DFT results

Experiment gives unstrained LaB6 (Pm-3m) a highest zone-centre phonon of 1242 cm⁻¹ (A1g mode, Raman). At the PET-OMat-S (machine-learned potential) level, lanthanum hexaboride (Pm-3m) (+3% shear strain between [110] and [001]) (remark: without LO-TO splitting) shows an ω_max(Γ) of 1259 cm^-1. According to SevenNet-0 (machine-learned potential), 21R-silicon carbide (+1.5% uniaxial strain along [0001]) has a strain energy of 2.821 meV atom⁻¹ and a stress along the uniaxial loading direction (positive for tension) of 5.729 GPa. According to LDA, SnZrNb2S8 (P3m1) (-0.8% biaxial strain in the (0001) plane) has a near-Fermi-level density of states (DOS, window half-width ≈ 0.4 eV) of 0.335 states/eV per atom. According to PBE, HfTiSiGe (Pmma) has a formation energy from the elements of -0.43 eV per atom. At the rigid-ion Morse (force field) level, Mg2Zn3O5 (R3m) (-0.8% biaxial strain in the (0001) plane) shows an average volume per atom of 11.7 Å³ per atom. According to PBE, HfSi2O6 (C222) (-2% uniaxial strain along [010]) has a longest Hf–X distance (X = first-shell neighbor) of 1.944 Å and a ⟨ε_⊥⟩ of 0.667 %. According to AM05, CuTa (Cmcm) has a formation energy from the elements of 0.11 eV per atom. When InS (Pnnm) is measured, the smallest direct gap is 2.44 eV (single crystal, 300 K, optical measurements). According to PBE+D3(BJ), indium monosulfide (C2/m) has a calculated direct gap E_g,dir of 1.417 eV. Measurements on GaAs (F-43m) find a band gap of 1.5 eV (0 K). According to HSEsol, gallium arsenide has a calculated E_gap of 1.32 eV. At the PBEsol+D3(BJ) level, Ca2SrP2O8 (R-3m) (+1.2% uniaxial strain along [0001]) shows a strain energy of 1.102 meV atom⁻¹ and a stress along the uniaxial loading direction (positive for tension) of 2.544 GPa. At the PBE level, BST50 (Imm2) shows a cell length a of 5.694 Å, a b of 7.924 Å, a c of 5.732 Å, a theoretical density of 5.351 g/cc, an average nearest-neighbor distance of 2.061 Å and a minimum distance from Ba to its nearest neighbors of 2.769 Å. According to PBE, VInO3 (R3c) has a total magnetic moment per atom of 0.40 μB/atom. According to r2SCAN, HfPdNi (Pnma) (at 10 GPa) has a near-Fermi-level density of states (DOS, window half-width ≈ 0.4 eV) of 0.627 states/eV per atom. According to PBE, ZrRuN2 (R-3m) has a calculated direct gap E_g,dir of 0.710 eV. At the vdW-DF-cx level, CoPtNi (Imm2) (-0.75% uniaxial strain along [100]) shows a near-Fermi-level density of states (DOS, window half-width ≈ 0.2 eV) of 0.945 states/eV per atom, a mean Fermi velocity ⟨v_F⟩ of 3.261 10⁵ m/s, an electron spin polarization in an energy window around E_F of -59.98 % and a max. atomic spin moment m_s of 1.792 μB. At the LDA level, WMo3S8 (Pm) shows a near-Fermi-level density of states (DOS, window half-width ≈ 0.4 eV) of 0.325 states/eV per atom.